Calculated properties

Compound; Symmetry; Case; Theory; Remark; Result; measured
Zn2SnTe4; I-4; -; SevenNet-l3i5+D3(BJ) (machine-learned potential); without LO-TO splitting; top zone-centre optical mode 183 cm⁻¹; -
Hf3Zr3Rh4Cu2; I4/mmm; -; LDA; doubtful: it includes the strain energy of another functional's geometry; formation energy -0.57 eV atom⁻¹; -
GaB2As2Sb; I-4m2; -; HSE06@PBE; -; calculated band gap 0.91 eV; -
HfFe5; F-43m; under uniaxial strain of +3.6% in the [110] direction, other dimensions fixed; PBEsol; -; "average DOS within approximately ±0.2 eV of the Fermi level 0.785 states/eV per atom; spin polarisation near the Fermi level -20.20 %; highest spin moment of any atom 2.870 Bohr magnetons; strain energy per atom 13.92 meV atom⁻¹; uniaxial tensile stress (negative in compression) 9.953 GPa"; -
Ti3CN2; Immm; -; PET-OMat-S (machine-learned potential); -; lowest zone-centre optic mode frequency (negative when imaginary) 236.4 cm⁻¹; -
SrPtZn2; R3m; -; r2SCAN; -; "average DOS within approximately ±0.2 eV of the Fermi level 0.455 states/eV per atom; mean Fermi velocity ⟨v_F⟩ 6.297 10⁵ m/s; intraband plasma frequency ω_p (isotropic average) 5.329 eV; ab-plane unscreened plasma frequency 6.113 eV; orientationally averaged ρλ figure of merit 13.85 10⁻¹⁶ Ω m²; basal-plane ρλ 11.20 10⁻¹⁶ Ω m²"; -
alpha-silver aluminum oxide; -; at p = 3 GPa; PBEsol; doubtful: the k-mesh, or the interpolation on it, may be too coarse; α_c at 300 K 2.785 ppm/K; -
MgIn3O; Pm-3m; -; HSE06; -; lowest zone-centre optic mode frequency (negative when imaginary) -159.0 cm⁻¹; -
Rh2AgZn3; Cmmm; -; SevenNet-l3i5 (machine-learned potential); without LO-TO splitting; top zone-centre optical mode 207 cm⁻¹; -
K2NaSbS2Se2; Fmm2; -; PET-OMAD-S+D3(BJ) (machine-learned potential); doubtful: the cell and its end members may not have kept one structure; mixing energy relative to Na3SbS2Se2 and K3SbS2Se2 in the Fmm2 structure -5.048 meV atom⁻¹; -
Ta3Mo5; Fmmm; -; PBEsol; -; ρ(300 K) 5.1 μΩ-cm; -
ZrTaSeTe3; P3m1; +1% biaxial strain in the (0001) plane, other dimensions held; LDA; -; average DOS within approximately ±0.2 eV of the Fermi level 0.532 states/eV per atom; -
ScKSe2; R3m; -; optB88-vdW; -; calculated smallest direct gap 1.703 eV; -
CaBi2S4; Cmcm; -; PBEsol; -; "Hill-averaged shear modulus G_H 25.07 GPa; isotropic Young's modulus in the Voigt–Reuss–Hill (VRH) scheme 66.33 GPa; Poisson's ratio ν_H in the Hill approximation 0.323; polycrystalline longitudinal sound velocity 4.114 km/s; speed of sound (shear waves, polycrystal) 2.104 km/s"; -
RbAlSi; P6_3/mmc; in the unit cell of KAlSi; revPBE0; -; calculated band gap 1.56 eV; -
LiSnBi; R-3m; -; r2SCAN+D3(BJ); doubtful: it includes the strain energy of another functional's geometry; formation energy -0.21 eV atom⁻¹; -
Zr3C2; P-3m1; -; HSE06; -; average DOS within approximately ±0.2 eV of the Fermi level 0.425 states/eV per atom; -
HfPd; Pmma; -; r2SCAN+SOC; doubtful: it includes the strain energy of another functional's geometry; formation energy -0.62 eV atom⁻¹; HfPd (Cmcm): formation enthalpy = -0.6986 eV/atom (high-temperature mixing calorimetry at 1400 K)
Ti3Mo; Immm; -; PBEsol; -; "speed of sound (shear waves, polycrystal) 2.911 km/s; Debye temperature (elastic) 385.2 K"; Ti0.75Mo0.25 (alloy, bcc (β), Im-3m): Debye temperature = 320 K (calorimetric, low-temperature specific heat)
Sc3SbSe2; Immm; at p = 0.5 GPa; r2SCAN+rVV10; -; cell volume per atom 21.7 A^3/atom; -
CsKNa2Te2; P-3m1; -; PBEsol+D3(BJ); -; formation energy -1.01 eV atom⁻¹; -
BiSb3Se6; Cm; -; r2SCAN+D3(BJ); -; bulk modulus B 29 GPa; -
Ir2Ni; P-3m1; -; HSE06; doubtful; cell volume per atom 13.4 A^3/atom; -
MoNiGe; P-6m2; -; HSE06; without LO-TO splitting; top zone-centre optical mode 279 cm⁻¹; -